PBEsol predicts that V6GaSn in Pm-3 (spins ferromagnetic) has a calculated band-gap energy of 0.00 eV.
PBEsol predicts that Al2PCl in R-3m has a N(E) within ~0.2 eV of EF of 0.429 states/eV per atom and an average band velocity magnitude at EF of 6.020 10⁵ m/s.
WC gives Ti3CoSi8 in Pm-3m a N(E) within ~0.4 eV of EF of 0.643 states/eV per atom.
MACE-MPA-0 (machine-learned potential) predicts that Sr2LaRuO6 in R-3 has a minimum optical phonon frequency ω_min at the Γ point (imaginary modes negative) of 90.81 cm^-1.
HSE06@PBE gives ilmenite-type zinc metagermanate in R-3 (pressurized to 3 GPa) a calculated minimum direct energy gap of 4.624 eV.
r2SCAN0 gives AlPO4 in I-4 a calculated band-gap energy of 8.67 eV. In experiments on AlPO4 (phase not stated), the optical gap is 8.1 eV.
PET-OMat-S (machine-learned potential) predicts that Cd2SbBr in P3m1 has a polycrystalline shear modulus in the Voigt-Reuss-Hill approximation of 3.89 GPa, a Young's modulus E in the Hill approximation of 10.95 GPa, a C11 of 36.98 GPa, a C12 of 32.39 GPa, a C13 of 7.93 GPa and a C33 of 22.62 GPa.
PBE predicts that a sheet of Bi2Ga2SeS3Te2 has a calculated band-gap energy of 0.30 eV.
SevenNet-0 (machine-learned potential) gives ordered PbS0.75Se0.25 in I4/mmm a cell volume per atom of 27.8 Å^3/atom.
PBE gives anti-CdI2-type ditantalum carbide (pressurized to 10 GPa) a cell volume per atom of 13.5 Å^3/atom. In the lab, Ta2C (P-3m1) at ambient pressure shows a volume of 13.77 Å³/atom (293 K, diffraction).
PBEsol predicts that GeSiN2O in Cm (-2.25% (001) biaxial strain) has a calculated band-gap energy of 3.67 eV.
PBEsol gives In2NP in Pmc2_1 (remark: without LO-TO splitting) a highest optical phonon frequency at Γ of 513 cm^-1.
MACE-MPA-0 (machine-learned potential) gives ordered Ta0.5Nb0.5Co3 in P4/mmm a minimum optical phonon frequency ω_min at the Γ point (imaginary modes negative) of 121.1 cm^-1.
LDA gives FePtPdNi in P2/m ([100] axis strained uniaxially by +4.5%) a N(E) within ~0.2 eV of EF of 1.107 states/eV per atom, an average band velocity magnitude at EF of 2.982 10⁵ m/s, a spin polarisation of the electronic states near the Fermi level of -61.80 % and a largest on-site spin moment of 2.966 μB.
RPBE predicts that fcc nickel has a total magnetic moment per atom of 0.67 μB per atom. Experiment gives Ni (Fm-3m) a saturation moment per atom of 0.604 μB (extrapolated to 0 K).
PET-MAD-S 1.6 (machine-learned potential) gives Ta3Al3C5 in P6_3/mmc a bulk modulus K of 206 GPa.
PBE gives InGaAsSb in P3m1 an E_form of -0.16 eV/atom.
mBJ gives PbHgSSe in P3m1 an electron band mass of 0.21 m_0.
GFN1-xTB (tight binding) gives In3Ga2AlN6 in Cm (+1% strain along [001], no Poisson relaxation) a strain energy of 0.601 meV/atom and an applied uniaxial stress (σ > 0 for tension) of 1.298 GPa.
LDA gives Sr2MoCrO6 in P4/mmm (remark: not the ground state; doubtful) a largest on-site spin moment of 1.751 μB.
PBEsol+U gives CuZnSn4O10 in Amm2 an electron band mass of 0.23 m_0.
GLLB-SC predicts that a two-dimensional structure of ordered SnS1.5Se0.5 has a calculated band-gap energy of 1.84 eV.
SCAN predicts that Sn5C in P3m1 has a N(E) within ~0.2 eV of EF of 0.269 states/eV per atom.
r2SCAN gives La5Pb3 in P6_3/mcm (+2.4% (0001) biaxial strain) a strain component in the direction normal to (0001) of -2.067 %.
PBE0 gives TiGeSiO6 in P2 a calculated minimum direct energy gap of 6.857 eV.
LDA gives WVO4 in Cmmm ((001) in-plane biaxial strain of +2%, no out-of-plane cell relaxation) a mean nearest-neighbor separation of 1.948 Å, a d_min(V–first shell) of 1.945 Å and a longest V–X distance (X = first-shell neighbor) of 1.948 Å.
PET-OMat-S (machine-learned potential) predicts that ZrVC2 in R-3m has an E_form of -0.60 eV/atom.
PBEsol predicts that lithium aluminum disulfide in P3m1 has a bulk modulus K of 43 GPa.
r2SCAN gives Cd2YNbO6 in Fm-3m a cell volume per atom of 14.0 Å^3/atom.
optB88-vdW predicts that HfFeB in P-62m has an E_form of -0.64 eV/atom.
PBEsol gives a two-dimensional structure of ScTeCl (under an in-plane biaxial strain of +2%) (remark: doubtful) an IP of 4.82 eV.
PBEsol predicts that edgarbaileyite (Hg6Si2O7) (+2% (010) biaxial strain) has a half-trace of the in-plane stress tensor (compression negative) of 3.199 GPa.